Computed values

GGA-PBEsol predicts that TiVCr2N4 (P2/m) (remark: doubtful: it relaxed to a cell whose proportions differ from the given one's by over 8%) has a near-Fermi-level density of states (DOS, window half-width ≈ 0.4 eV) of 0.555 states/eV per atom, a DOS spin polarization near EF of 13.33 %, a largest local spin magnetic moment μ_spin of 2.239 μB and an energy relative to the Pmmm ordering of -3.978 meV/atom.

BEEF-vdW predicts that Ag2AuSbTe4 (I-42m) has a near-Fermi-level density of states (DOS, window half-width ≈ 0.2 eV) of 0.402 states/eV per atom.

HSE06+D3 gives PSF3 (Pmn2_1) (external pressure of 8 GPa) a V/N of 13.7 Å3/atom.

vdW-DF-cx predicts that Fe2IrCo2NiGa2 (P-4m2) has a near-Fermi-level density of states (DOS, window half-width ≈ 0.2 eV) of 0.581 states/eV per atom, a DOS spin polarization near EF of -40.06 % and a largest local spin magnetic moment μ_spin of 2.798 μB.

r²SCAN gives HfPd2Cu (I4/mmm) a near-Fermi-level density of states (DOS, window half-width ≈ 0.2 eV) of 0.364 states/eV per atom and an average band velocity magnitude at EF of 5.590 10⁵ m/s.

DFT-LDA gives AsCl3 (R-3) (external pressure of 6 GPa) (remark: doubtful: it relaxed to a cell whose proportions differ from the given one's by over 8%; without LO-TO splitting) a maximum zone-center phonon frequency (no LO-TO splitting) of 327 1/cm.

r²SCAN predicts that WMnFeGa (P4_222) (external pressure of 15 GPa) has a volume change of -5.155 %.

HSE gives Sc2In2Al3N7 (Cm) a calculated Eg (direct) of 3.447 eV.

WC predicts that Cu2SnTe3 (Cc) (Cc-ordered) has a calculated Eg of 0.00 eV.

rev-vdW-DF2 predicts that VH4 (Cccm) has a ρ of 3.336 g/cm3, a mean NN distance of 1.697 Å, a length of lattice vector a of 3.177 Å, a cell length b of 5.563 Å, a c of 6.194 Å and an average of the 4 shortest interatomic distances from the V site of 1.730 Å.

GGA-PBEsol gives PbTiGeO5 (C2/c) (external pressure of 8 GPa) a V/N of 12.2 Å3/atom.

HLE17 gives MgC2 (P4_2/mnm) ((100) plane strained biaxially by -1.5%) a mh* (harmonic average over directions) of 2.640 mₑ.

r²SCAN+rVV10 predicts that HfRe2S3Se2Te (Cm) (-2.4% biaxial strain in the (001) plane) has a longest Re bond length in the first coordination shell of 2.674 Å and an out-of-plane strain normal to (001) of 1.685 %.

GGA-PBEsol predicts that Li3N (P6/mmm) ((0001) plane strained biaxially by -1%) has an E_strain of 1.104 meV/atom and a half-trace of the in-plane stress tensor (compression negative) of -1.661 GPa.

rev-vdW-DF2 predicts that Mo2Al3 (I4/mmm) has a V/N of 15.3 Å3/atom.

r²SCAN predicts that MgZnBiSbN4 (Pc) has an energy at which optical absorption first reaches 10 per micrometre of 1.936 eV, a reflectance at 589 nm of 36.69 %, a real part of the complex refractive index at 589 nm of 3.718, an extinction coefficient at 589 nm of 1.111, a real part of the complex refractive index at 193 nm of 2.132 and an extinction coefficient at 193 nm of 1.380.

SevenNet-l3i5 (machine-learned potential) predicts that Sc5AgS8 (F-43m) ((111) plane strained biaxially by +1%) has a V/N of 22.5 Å3/atom.

PET-OMat-S (machine-learned potential) gives AuCuZn2 (Pmmn) ((001) plane strained biaxially by -0.8%) an E_strain of 0.628 meV/atom and a half-trace of the in-plane stress tensor (compression negative) of -0.887 GPa.

r²SCAN+rVV10 gives CaIrGa6 (P4/mmm) a near-Fermi-level density of states (DOS, window half-width ≈ 0.2 eV) of 0.320 states/eV per atom.

vdW-DF2 predicts that Fe3CoNi12 (P4/mmm) (remark: doubtful: it includes the strain energy of another functional's geometry) has a heat of formation of 0.01 eV/atom.

MACE-MPA-0 (machine-learned potential) gives Cd2Zn3SSe4 (R3m) a heat of formation of -0.68 eV/atom.

RS-DDH gives Ag2TiCl6 (R-3) a calculated Eg (direct) of 3.010 eV.

HSE predicts that TaIrCoCu (F-43m) (remark: doubtful: it includes the strain energy of another functional's geometry) has a heat of formation of -0.19 eV/atom.

PET-OMat-S (machine-learned potential) gives MoSn4C5 (P3m1) a Voigt–Reuss–Hill shear modulus of 63.28 GPa, a VRH Young's modulus of 163.8 GPa, a stiffness matrix element C11 of 243.4 GPa, a stiffness matrix element C12 of 86.19 GPa, a stiffness matrix element C13 of 70.72 GPa and a stiffness matrix element C33 of 249.6 GPa.

DFT-LDA predicts that In5PSb4 (Cmmm) (at 3 GPa) has a calculated Eg of 0.00 eV.

HSE gives Sr2TaNO3 (Immm) (remark: doubtful) an electron band mass of 0.28 mₑ.

r²SCAN+D3(BJ)-ATM predicts that C22H32Se4 (P-1) (remark: doubtful) has an electron band mass of 6.66 mₑ.

TM gives Ag3Pd2Sn (C2) (at 10 GPa) a near-Fermi-level density of states (DOS, window half-width ≈ 0.2 eV) of 0.330 states/eV per atom.

GGA-PBEsol predicts that PuIr3B2 (P6/mmm) has a V/N of 13.2 Å3/atom.

AM05 predicts that antiperovskite La3InN (Pm-3m) has a near-Fermi-level density of states (DOS, window half-width ≈ 0.2 eV) of 0.519 states/eV per atom.

r²SCAN gives Y5SiS4 (I4/m) a near-Fermi-level density of states (DOS, window half-width ≈ 0.2 eV) of 0.367 states/eV per atom.

r²SCAN gives antifluorite Mg2Ge a Poisson's ratio (Voigt–Reuss–Hill average) of 0.158, a polycrystalline longitudinal sound velocity of 6.272 km/s, a S-wave velocity of the polycrystalline material of 3.997 km/s and a θD from elastic constants of 471.3 K. As measured, Mg2Ge (Fm-3m) has a Debye temperature of 492 K (from elastic constants measured by sound velocities at 80-300 K).